First-principles data

rVV10 run on 2H-tungsten diselenide finished: calculated Eg = 0.92 eV [measured: band gap 1.35 eV (295 K, optical absorption and photoresponse)]
rev-vdW-DF2 run on Bi3SbTe6, 2D form, +2% uniaxial strain along the shortest lattice vector finished: calculated Eg = 0.73 eV